Computed values

Q: What does HSE06 give for CeCdV2O8 [I-4m2]?
A: The computed E<sub>gap</sub> is 3.25 eV.

Q: What does r²SCAN give for Tl<sub>2</sub>Hg<sub>3</sub>Gd [P6<sub>3</sub>22]?
A: The volume is 26.6 Å³/atom.

Q: What does r²SCAN give for ordered Cs<sub>0.5</sub>Rb<sub>0.5</sub>AuO [Fmm2]?
A: The volume is 25.6 Å³/atom.

Q: What does r²SCAN give for KNaCrO4 [P3m1]?
A: The computed direct gap E<sub>g</sub>^dir is 3.32 eV.

Task: estimate the r²SCAN result for Yb3LuMg3Al [R-3m].
Answer: shear modulus G 30 GPa and Young's modulus of elasticity 73 GPa

Task: estimate the r²SCAN+rVV10 result for Cd<sub>3</sub>Tl<sub>2</sub>Te<sub>4</sub> [P-4m2].
Answer: net magnetic moment μ 0.00 μB/atom

Task: estimate the r²SCAN+rVV10 result for SrKCl<sub>3</sub> [Cmcm].
Answer: net magnetic moment μ 0.00 μB/atom

Task: estimate the r²SCAN+U result for Fe3O2(BO3) [Pbam].
Answer: volume 10.0 Å³/atom
In the lab, it shows a volume of 9.94 Å³/atom (diffraction).

Q: What does diffusion Monte Carlo on cohesion (with LDA's fixed nodes) give for C2H9N5Cl2 [P21/c]?
A: The cohesive energy E<sub>coh</sub> from diffusion quantum Monte Carlo is 3.95 eV/atom.

Q: What does r²SCAN+U give for LiNiO2 [C2]?
A: The largest site-resolved magnetic moment is 1.66 Bohr magnetons, the net magnetization is 0.00 T and the FM stabilisation energy against the most favourable competing order is -2 meV per magnetic atom.

Task: estimate the r²SCAN result for Tl2AlF5 [P4/mmm].
Answer: volumetric mass density 6.06 g/cm³, energy above the lowest-energy combination of other phases 8 meV atom⁻¹ and cohesive energy E<sub>c</sub> 4.44 eV/atom

Q: What does r²SCAN+rVV10 give for PbThBr6 [R-3]?
A: The net magnetic moment μ is 0.00 μB/atom.